Compound, Method, Volume [Å³ per atom], experiment
Cu3Au-type MnNi3, MACE-MPA-0 (machine-learned potential), 11.4, volume = 11.60 Å³/atom (diffraction)